Computed values

Compound	Space group	System	Method	Average volume per atom [Å3/atom]	measured
Ga<sub>4</sub>Al<sub>3</sub>As<sub>7</sub>	R3m, rhombohedral	ordered, space group R3m, 29% unlike pairs	PET-MAD-S 1.6+D3(BJ) (machine-learned potential)	22.5	-
IrPtCu<sub>6</sub>	P-6m2, hexagonal	-	MACE-MPA-0 (machine-learned potential)	12.8	-
rock salt zirconium(IV) carbide	Fm-3m, cubic	at 10 GPa	DFT (PBEsol)	12.3	ZrC (Fm-3m) at ambient pressure: volume = 12.98 Å³/atom (298 K, diffraction)
V<sub>2</sub>TaMoO<sub>8</sub>	Cmmm, orthorhombic	[100] axis strained uniaxially by -0.75%	DFT (PBE)	10.9	-
PdPt<sub>5</sub>	P-6m2, hexagonal	-	PET-OMat-S (machine-learned potential)	15.6	-
SiSn	I-4m2, tetragonal	-	AM05	21.1	-
Ni2GaBi	Pmc21	-2.4% uniaxial strain along [001]	DFT (PBEsol)	15.8	-
MoZrS<sub>4</sub>	Cmmm, orthorhombic	-	PET-OMat-S (machine-learned potential)	21.2	-
LiCuS2	Pnnm	-	DFT (PBEsol)	16.0	-
SnGe<sub>3</sub>Se<sub>4</sub>	Cmmm, orthorhombic	-	DFT (PBEsol)	22.6	-
ST12 germanium	-	-	PW91	21.8	volume = 20.45 Å³/atom (diffraction)
Na<sub>3</sub>LiS<sub>4</sub>	P-6m2, hexagonal	[0001] axis strained uniaxially by -1%	DFT (PBEsol)	20.4	-
β-plumbic oxide	-	-	DFT-LDA	14.3	volume = 13.87 Å³/atom (diffraction)
SnSeTe	P3m1, trigonal	-	DFT-LDA	26.5	-
Mo	I4/mmm	-	PET-OMat-S (machine-learned potential)	16.1	Mo (Im-3m): volume = 15.57 Å³/atom (diffraction)
AlB5N4P2	P3m1	-	DFT-LDA	10.4	-
YV<sub>8</sub>Ni<sub>4</sub>	I4/mmm, tetragonal	-	DFT (PBE)	13.9	-
tetradymite-type Sb<sub>2</sub>SeTe<sub>2</sub>	R-3m, rhombohedral	-	DFT-LDA	29.2	volume = 30.32 Å³/atom (302 K, diffraction)
InGa2AlSe6	R3	+2.4% biaxial strain in the (0001) plane	PET-MAD-S 1.6 (machine-learned potential)	22.9	-
antiperovskite La<sub>3</sub>InC	-	-	PET-MAD-S 1.6 (machine-learned potential)	28.2	-
Cr3CN2	Immm	-	DFT (PBEsol)	8.3	-
InTaSe<sub>4</sub>	P-6m2, hexagonal	-	r2SCAN+D3(BJ)	23.9	-
Hf<sub>3</sub>Zr<sub>4</sub>Sn	Pmm2, orthorhombic	-	DFT (PBE)	22.8	-
trigonal GST147	-	biaxially strained by +2.4% in the (0001) plane	r2SCAN+rVV10	32.4	-
In<sub>4</sub>Al<sub>2</sub>P<sub>3</sub>Sb<sub>3</sub>	P3m1, trigonal	-	DFT (PBEsol)	28.1	-
cubic barium zirconium oxide	Pm-3m, cubic	R3m symmetry prior to optimization	rigid-ion Morse (force field)	14.8	volume = 14.73 Å³/atom (diffraction)
In2GaP3	Imm2	-	SevenNet-0 (machine-learned potential)	24.4	-
copper indium oxide (CuInO<sub>2</sub>)	P4mm, tetragonal	-	DFT (PBE)	13.3	CuInO2 (R-3m): volume = 13.60 Å³/atom (diffraction)
RuCoPd2Si8	P4mm	-3% biaxial strain in the (001) plane	PET-OMat-S (machine-learned potential)	14.8	-
Ag<sub>5</sub>CuSn<sub>2</sub>	Pm, monoclinic	-	PET-OMat-S (machine-learned potential)	18.7	-
BaGa<sub>5</sub>	P6/mmm, hexagonal	-	DFT (r2SCAN)	22.5	-
CdZnSe<sub>2</sub>	P3m1, trigonal	[1-100] axis strained uniaxially by -2%	Stillinger-Weber (force field)	24.9	-